Computed values

Formula	Space group	Case	Method	Remark	Result	experiment
Bi4NiCr3	P-3m1, no. 164	-	SevenNet-l3i5 (machine-learned potential)	-	lowest optical-branch frequency at the BZ center (negative for an imaginary mode) 46.19 cm⁻¹	-
GaAl2Sb3	P3m1	-	PBE+D3(BJ)	-	volume 28.9 Å3/atom	-
lanthanum lutetium oxide (LaLuO3)	P3m1, no. 156	-	WC	-	direction-averaged hole mass mh (harmonic mean) 1.153 m0	-
InYN2	C2/m, no. 12	under uniaxial strain of +2% in the [100] direction	PBEsol	-	calculated bandgap energy 0.47 eV	-
PbZrNSb	P3m1	-	PBE	-	ρ_calc 7.424 g cm⁻³; mean nearest-neighbor separation 2.480 Å; unit-cell parameter a 3.505 Å; c-axis lattice parameter 9.127 Å; average Sb-site bond length (first coordination sphere) 2.960 Å	-
W2VGeSi5	I4mm, no. 107	-	PBEsol	-	near-Fermi-level density of states (DOS, window half-width ≈ 0.2 eV) 0.280 states/eV per atom	-
cubic CsPbCl3	Pm-3m	-	PBEsol	-	enthalpy of formation -1.56 eV per atom	-
Ga2In3P5	R3m, no. 160	under uniaxial strain of +0.75% in the [11-20] direction	PET-OMat-S (machine-learned potential)	-	strain energy per atom 0.357 meV/atom; uniaxial tensile stress (negative in compression) 0.655 GPa	-
GeSi2	Imm2, no. 44	-0.8% (001) biaxial strain	GFN1-xTB (tight binding)	-	volume 22.6 Å3/atom	-
AlGaSb2	Cm, no. 8	under uniaxial strain of +1.2% in the [100] direction	PET-OMAD-S (machine-learned potential)	-	volume 29.0 Å3/atom	-
Ti2SiGe	Pmmm, no. 47	-0.5% (001) biaxial strain	PBE	-	near-Fermi-level density of states (DOS, window half-width ≈ 0.2 eV) 0.590 states/eV per atom	-
zinc tin nitride (ZnSnN2)	R3m, no. 160	-	LDA	-	volume 13.1 Å3/atom	-
PtPd7Si4	Pmm2	on the lattice of PtNi7Si4	PBEsol	-	near-Fermi-level density of states (DOS, window half-width ≈ 0.4 eV) 0.333 states/eV per atom	-
CaCu5-type lanthanum pentanickel	-	-	vdW-DF-C09	-	calculated bandgap energy 0.00 eV	band gap = 0 eV (Haucke compound, a metal, no gap)
Pt3Fe	P4/mmm	+1.6% uniaxial strain along [100]	MEAM (force field)	-	strain energy per atom 1.578 meV/atom; uniaxial tensile stress (negative in compression) 2.276 GPa	-
InGa2PAs2	P3m1	-	LDA	-	bulk modulus 71 GPa	-
W3Re	Immm	-	r2SCAN	without LO-TO splitting	ω_max(Γ) 210 cm⁻¹	-
Zn2MgO3	Cm, no. 8	under uniaxial strain of -2% in the [010] direction	HSE06@PBE	-	calculated bandgap energy 3.11 eV	Zn2MgO3 (alloy, P63mc): band gap = 3.99 eV (film, optical transmission)
Hf3Na2Cl8	R-3m, no. 166	-	SevenNet-0 (machine-learned potential)	-	volume 23.2 Å3/atom	-
Sr2LaRuO6	R-3	+1.5% biaxial strain in the (11-20) plane	PBE	-	largest atomic spin magnetic moment 1.565 Bohr magnetons; strain energy per atom 3.655 meV/atom; mean in-plane stress σ∥ (positive = tensile) 2.612 GPa	-
ZnHfTa2O8	P2	-	PBE	doubtful	direction-averaged hole mass mh (harmonic mean) 2.886 m0	-
SrAl4	I4/mmm	+1.5% biaxial strain in the (110) plane	PET-MAD-S 1.6 (machine-learned potential)	-	volume 22.6 Å3/atom	-
AlMnRbF6	Imma, no. 74	-	PBE+U	-	unit-cell parameter a 7.247 Å; lattice parameter b 7.450 Å; c-axis lattice parameter 10.28 Å	-
InBeN	Cmce	-	PBEsol	-	bulk modulus 82 GPa	-